Simulation summary

PtCuAl (space group F-43m) was studied in EAM (force field) (remark: without LO-TO splitting), where its highest phonon wavenumber at q = 0 (without LO–TO splitting) equals 262 cm-1.

Within GGA-PBEsol, α-Mg3Sb2 is found to have a frequency of the lowest Γ-point optical mode (negative values denote imaginary frequencies) of 75.32 cm-1.

GeSi3 (space group Fmm2) (biaxial ε_∥ = +1%, (100) plane) was studied in DFT-LDA, where its E_strain equals 2.325 meV atom⁻¹ and its mean in-plane normal stress in the tension-positive convention equals 1.740 GPa.

KAsO2 (space group R-3m) was studied in SevenNet-0 (machine-learned potential), where its V/N equals 14.4 Å³/atom. Measurements on KAsO2 (Pbcm) find a volume of 18.03 Å³/atom (diffraction).

SrLa2ZrO6 (space group P21/c) was studied in HSE06@PBE, where its computed lowest direct bandgap equals 4.915 eV.

M'-YTaO4 (biaxial ε_∥ = -2.25%, (001) plane) was studied in HSE, where its computed band gap equals 5.63 eV. Experimentally, unstrained YTaO4 (P2/c) has a band gap of 5.1 eV (powder, absorption edge and luminescence excitation).

Within MACE-MPA-0 (machine-learned potential), Cd5S3Se2 (space group R3m) is found to have a formation energy per atom of -0.64 eV atom⁻¹.

Within GGA-PBE, MgCr4O8 (space group F-43m) (biaxial ε_∥ = -1%, (001) plane) is found to have a magnetic moment per atom of 0.77 μB/atom.

Mg4ZnO5 (space group I4/m) was studied in GGA-PBE, where its frequency of the lowest Γ-point optical mode (negative values denote imaginary frequencies) equals 184.5 cm-1.

Within GW (G0W0@PBE), In2AlAs3 (space group I-4m2) is found to have a computed band gap of 0.94 eV.

Within PW91, Ni2Cu5 (space group C2/m) is found to have a V/N of 11.5 Å³/atom.

Within MACE-MPA-0 (machine-learned potential), Ce2MnN2Cl2 (space group I4/mmm) is found to have an isotropic shear modulus μ (Hill approximation) of 35.57 GPa, a Young's modulus E in the Hill approximation of 89.70 GPa, a C11 of 159.5 GPa, a C12 of 60.06 GPa, a C13 of 37.89 GPa and a C33 of 57.20 GPa.

Within HSE06@PBE, YAlO3 (space group R-3c) is found to have a computed lowest direct bandgap of 7.026 eV.

Within DFT-LDA, In4Se3S (space group P3m1) (remark: doubtful: the gap is so narrow that the bands may be inverted) is found to have a hole conductivity effective mass (directional harmonic mean) of 0.080 m₀.

Within AM05, GaAlNP (space group Pmm2) is found to have a formation energy per atom of -0.46 eV atom⁻¹.

Within DFT-LDA, a sheet of GeBiSbTe4 (+2% uniaxial strain in its plane, at right angles to a shortest lattice vector, other dimensions held) is found to have a computed lowest direct bandgap of 0.442 eV.

Fe15Co (space group Pm-3m) (+1% uniaxial strain along [001]) was studied in MACE-MPA-0 (machine-learned potential), where its V/N equals 11.9 Å³/atom.

Within r²SCAN, Zr3Ge3N8 (space group R3) (biaxial ε_∥ = -2%, (0001) plane) is found to have a unit-cell edge length a of 9.313 Å, a unit-cell parameter c of 6.939 Å, a mass per unit volume of 5.770 g/cm³, an avg. NN distance r_NN of 1.889 Å, a smallest first-neighbour distance of zirconium of 2.009 Å and a maximum first-shell Zr–neighbour separation r_max of 2.219 Å.

Cd4ZnS2Te3 (space group R3m) was studied in SCAN (remark: doubtful), where its electron effective mass equals 0.09 m₀.

In5GaN6 (space group P3m1) was studied in PBE+D3, where its computed band gap equals 0.00 eV.

BaSrTi2O6 (space group Imm2) was studied in GGA-PBEsol, where its V/N equals 12.3 Å³/atom.

Within rigid-ion Morse (force field), Zn3MnO4 (space group Pm-3m) is found to have a bulk elastic modulus of 168 GPa.

Within HSE06@PBE, Ta2O5 (space group Cmmm) (biaxially strained by +1% in the (100) plane, cell otherwise fixed) is found to have a computed lowest direct bandgap of 4.513 eV. Measurements on unstrained Ta2O5 (Amm2) find a band gap of 4.0 eV (powder, diffuse reflectance).

Within LDA (VWN), NaIn3 (space group Pm-3m) (remark: doubtful) is found to have a near-Fermi-level density of states (DOS, window half-width ≈ 0.2 eV) of 0.498 states/eV per atom and an average band velocity magnitude at E_F of 10.14 10⁵ m/s.

Within rev-vdW-DF2, Pb2SSe (space group Amm2) is found to have a formation energy per atom of -0.57 eV atom⁻¹.

Within HSE03, Cu4TiS4 (space group I-42m) (10 GPa) is found to have a computed band gap of 2.21 eV.

Within DFT-LDA, Mg3S2Te (space group P3m1) is found to have a hole conductivity effective mass (directional harmonic mean) of 0.423 m₀, an isotropic shear modulus μ (Hill approximation) of 15.73 GPa, a Young's modulus E in the Hill approximation of 42.81 GPa, a C11 of 78.94 GPa and a C12 of 39.56 GPa.

Ta3NbC4 (space group Cmmm) (uniaxial strain ε = +3% along [001]) was studied in GGA-PBEsol, where its near-Fermi-level density of states (DOS, window half-width ≈ 0.2 eV) equals 0.329 states/eV per atom.

Hg3S2Te (space group P3m1) was studied in GGA-PBE, where its V/N equals 30.0 Å³/atom.

Within MACE-MPA-0+D3(BJ) (machine-learned potential), W4SSe7 (space group P3m1) (uniaxial strain ε = -3% along [11-20]) is found to have a V/N of 19.9 Å³/atom.

Within SevenNet-0 (machine-learned potential), YMnSi (space group P4/nmm) is found to have a V/N of 18.4 Å³/atom.

Within PET-OMAD-S (machine-learned potential), Mg3Cd2O5 (space group I4/mmm) (+1.2% biaxial strain in the (100) plane) is found to have a V/N of 11.3 Å³/atom.